Experimentally, LiO (P63/mmc) has a highest zone-centre phonon of 790 cm⁻¹ (powder, Raman). Calculations on LiO [#187] with PBEsol (remark: without LO-TO splitting) yield a highest-frequency Γ mode without LO–TO splitting of 839 cm-1.